AlAs3Ga3Sb (R3m, No. 160) | LDA | formation energy per atom: -0.3 eV atom⁻¹
Ag2NiO4Pt (P2/m, No. 10), -1.5% uniaxial deformation along [010] | DSH (remark: doubtful: the k-points may have missed a band edge, or a crossing of bands) | calculated band-gap energy: 2.2 eV
SiTa (P213, No. 198) | PBEsol | calculated band-gap energy: 0.0 eV
As3Cd3GaIn2S3 (Cm, No. 8) | HSE06 | calculated band-gap energy: 1.0 eV
Ba2BrO3Tl (P4/nmm, No. 129) | r2SCAN | mass per unit volume: 6.801 g cm⁻³ | mean nearest-neighbour (NN) spacing: 2.485 Å | lattice constant a: 4.375 Å | c-axis lattice parameter: 15.48 Å | average distance from the Tl site to its 5 nearest neighbors: 2.212 Å
Cu3Pd3V2 (C222, No. 21) | optB86b-vdW (remark: not the ground state; doubtful: it includes the strain energy of another functional's geometry) | mixing energy relative to VPd3 and VCu3 in the I4/mmm structure: -51.05 meV per atom
AsISr2 (R-3m, No. 166) | optB88-vdW | calculated band-gap energy: 1.6 eV
FeNb2V3 (R-3m, No. 166) | HSE06 | V/N: 14 Å3/atom
sodium hydride (NaH) (R3m, No. 160) | BLYP | V/N: 14 Å3/atom; vs measured: NaH (Fm-3m): volume = 14.53 Å³/atom (diffraction)
CuAuBi3 (P21/m) | PBEsol | V/N: 25 Å3/atom
NTi3Zn (Pm-3m, No. 221) | WC | calculated band-gap energy: 0.0 eV
MgCdSSe (P3m1), +1% biaxial strain in the (0001) plane | r2SCAN | out-of-plane strain normal to (0001): -0.929 %
diiron silicide (Fe2Si) (P-3m1, No. 164) | HSE06 | highest spin moment of any atom: 3.092 μ_B
La3MgY2 (P4/mmm, No. 123), -0.75% uniaxial deformation along [110] | MACE-MPA-0 (machine-learned potential) | lowest ω_opt(Γ) (< 0 if imaginary): 49.75 cm^-1
CdCu2SSe3Si (Cm, No. 8), -1.6% uniaxial deformation along [100] | r2SCAN+rVV10 | V/N: 21 Å3/atom
Cu2NiW (P4mm, No. 99) | r2SCAN-L | V/N: 13 Å3/atom
AlGaNbTi (Pmmm, No. 47), -2% (100) biaxial strain | HSE06 | calculated band-gap energy: 0.0 eV
Ba2NaSr (P4mm, No. 99) | PBEsol (remark: without LO-TO splitting) | highest Γ-point phonon frequency: 123 cm^-1
Hg2MgN4W (I-42m, No. 121) | PBEsol (remark: doubtful) | static dielectric constant ε0: 30
C3GeSi4 (Pmm2, No. 25), at a pressure of 3 GPa | r2SCAN (remark: without LO-TO splitting) | highest Γ-point phonon frequency: 816 cm^-1
Cu2CdGeTe4 (I-42m) | r2SCAN | V/N: 29 Å3/atom
Al4GaN5 (I4/m, No. 87), at a pressure of 8 GPa | DD-r2SCANH | calculated minimum direct band gap: 6.229 eV
LuMoO4Br (P-1) | DD-RSH-CAM+SOC | calculated minimum direct band gap: 4.523 eV
AuBiIn (P63mc, No. 186) | HSE06 | calculated band-gap energy: 0.0 eV
CsRbS4Y2 (P-6m2, No. 187) | PBEsol | elastic-constant Debye temperature TD: 288.6 K
MgO6SnTe (P312, No. 149) | SCAN+rVV10 | formation energy per atom: -1.9 eV atom⁻¹
CdZn2STeSe (C2) | RS-DDH | calculated band-gap energy: 1.9 eV
CoCuGaSc (F-43m, No. 216), cell parameters taken from ScIrCoGa | r2SCAN | lowest ω_opt(Γ) (< 0 if imaginary): 152.9 cm^-1
AlCu4Pt (F-43m, No. 216) | PET-OMAD-S (machine-learned potential) | formation energy per atom: -0.2 eV atom⁻¹
C3HfW2 (P-3m1, No. 164) | AM05 | formation energy per atom: -0.2 eV atom⁻¹
InN4Sc2Y (Cmmm, No. 65), +1% (001) biaxial strain | PBEsol on HSE06 bands+SOC (remark: doubtful) | electron mobility (directional average, 300 K): 207.1 cm2/V·s | average in-plane electron mobility at 300 K (strain plane): 169.4 cm2/V·s | μe,⊥(300 K) along the strain-plane normal: 282.7 cm2/V·s
InTa3 (P4/mmm, No. 123) | PBEsol (remark: without LO-TO splitting) | highest Γ-point phonon frequency: 184 cm^-1